We ran DFT (PBEsol) on HgIn₄Sb₄Te (space group No. 160) and found that its volume is 34.7 Å³ per atom.
We ran r2SCAN+D3(BJ) on TiZr₃S₄Se₄ (space group No. 156) (uniaxial strain ∥ [1-100]: -0.5%) and found that its volume is 23.1 Å³ per atom.
When Ti3TaAl2C2 (space group P3m1) is calculated with DFT (PBEsol), the volume is 13.7 Å³ per atom.
When NaNCO (space group No. 160) is calculated with DFT (PBEsol), the volume is 14.2 Å³ per atom. Experimentally, NaNCO (R3m) has a volume of 13.93 Å³/atom (diffraction).
We ran PET-OMat-S (machine-learned potential) on LaSb (lanthanum monoantimonide) (space group No. 216) and found that its volume is 48.4 Å³ per atom. As measured, LaSb (Fm-3m) has a volume of 34.35 Å³/atom (diffraction).
When Y6AsP4Bi (space group C2/m) is calculated with DFT (PBEsol), the volume is 23.6 Å³ per atom.
We ran DFT (PBEsol) on Sn₂InTe₄ (space group No. 10) and found that its volume is 31.8 Å³ per atom.
When Li₂MgCuF₆ (space group No. 123) is calculated with rev-vdW-DF2, the volume is 12.0 Å³ per atom.